Simulation summary

formula  space group  case  functional  result  observed
CdI2-type platinic oxide  -  nanosheet, 3-layer  DFT-r2SCAN  calculated energy band gap 1.75 eV  PtO2 (P-3m1): band gap 1.3 eV (film, optical)
ZrHf₂S₆  P3̄m1, No. 164  -  PBE+D3(BJ)  lattice constant a 3.615 Å; c lattice constant 17.22 Å  -
ZnMgHgCdSe₄  Aem2, No. 39  -  DFT-PBE  formation energy per atom -0.69 eV per atom  -
rosiaite (lead metaantimonate)  -  -  DFT-r2SCAN  B_0 107 GPa  -